La₂Ni₃MnGa₄ (space group #115); MS-B86bl; magnetic moment: 0.3 μB/atom
Co3CuIn2 (space group P3m1), at 4.5 GPa; BLYP; magnetic moment: 0.7 μB/atom
VSn3S7Se (space group P3m1); sX-LDA; magnetic moment: 0.1 μB/atom
MgTiFe4 (space group F-43m), +0.5% uniaxial strain along [111]; r²SCAN+rVV10 (remark: doubtful); magnetic moment: 1.2 μB/atom
Cu₅Ni₇ (space group #156); BLYP; magnetic moment: 0.3 μB/atom
TaMoIr2Co4 (space group Cmmm), +1.5% uniaxial strain along [001]; r²SCAN; magnetic moment: 0.3 μB/atom
FeCo₃Pd₃ (space group #8); HSE06; magnetic moment: 1.5 μB/atom
Co₂FeSi (space group #225); vdW-DF; magnetic moment: 1.4 μB/atom [observed: saturation moment per atom 1.5 μB (Heusler L2_1, low temperature magnetometry)]